compound & space group & case & method & remark & result & experiment \\
\hline
In$_6$TeS$_5$ & - & two-dimensional structure, uniaxial strain of +1.5% parallel to the shortest primitive vector, no Poisson relaxation & DFT (PBEsol) & doubtful & IP 6.26 eV & - \\
indium sulfide (In$_2$S$_3$) & R$\bar{3}$c, No. 167 & - & HSE06@PBE & - & calculated bandgap energy 1.46 eV & In2S3 (β, I41/amd): band gap 2.0 eV \\
Mo-Rh compound Mo$_7$Rh$_3$ & P3m1, No. 156 & - & PET-OMat-S (machine-learned potential) & - & lowest q = 0 optical phonon frequency ν$_{opt}$ (minus sign if imaginary) -68.42 cm^-1 & - \\
lithium hafnium molybdenum oxide (Li$_2$HfMoO$_6$) & R$\bar{3}$, No. 148 & - & DFT-LDA & - & density ρ 6.181 g cm⁻³; average distance from each atom to its closest neighbor 1.926 angstrom; cell parameter a 5.052 angstrom; cell length c 14.01 angstrom; mean bond length between the Hf site and its 6 nearest neighbours 2.050 angstrom & - \\
GdFeO3-type SrRuO$_3$ & - & under biaxial strain of +2.4% in the (100) plane & TPSS & - & density of states N(E) averaged over approximately E$_F$ ± 0.4 eV 0.855 states/eV per atom & - \\
SrCaVO4 & I4mm & -1.6% uniaxial strain along [001] & DFT (PBEsol) & - & mean lateral strain ε$_{lat}$ 0.452 % & - \\
rock-salt HfN & Fm-3m & - & AM05 & - & density of states N(E) averaged over approximately E$_F$ ± 0.2 eV 0.299 states/eV per atom; mean carrier speed at the Fermi energy 11.03 10⁵ m/s; VRH shear modulus G 171.2 GPa; aggregate Young's modulus Y (VRH) 429.1 GPa; elastic stiffness coefficient c$_{11}$ 648.4 GPa; elastic stiffness coefficient c$_{12}$ 110.3 GPa & shear modulus 174 GPa (rock salt), Young's modulus 420 GPa (ceramic, 298 K, 5% porosity), C11 679 GPa (295 K, neutron scattering), C12 119 GPa (rock salt) \\
GaBP$_2$ & R3m, No. 160 & under uniaxial strain of +1% in the [0001] direction & rSCAN & - & E$_{strain}$ 1.299 meV atom⁻¹; σ$_{uniaxial}$ (tensile > 0) 2.688 GPa & - \\
VNi5Co4 & P4/mmm & - & DFT (PBEsol) & - & density ρ 8.950 g cm⁻³; average distance from each atom to its closest neighbor 2.416 angstrom; cell parameter a 2.943 angstrom; cell length c 12.43 angstrom; average distance from the Ni site to its first coordination shell 2.509 angstrom & - \\
Sn$_3$Ge$_2$Si & P3m1, No. 156 & - & DFT-LDA & - & K$_0$ 58 GPa & - \\
Sr3ZrHf2O9 & P4/mmm & - & optB88-vdW & - & calculated minimum direct band gap 3.784 eV & - \\
W$_2$Ta$_2$S$_3$Se$_5$ & P3m1, No. 156 & - & PBE+D3(BJ) & - & density of states N(E) averaged over approximately E$_F$ ± 0.4 eV 0.358 states/eV per atom & - \\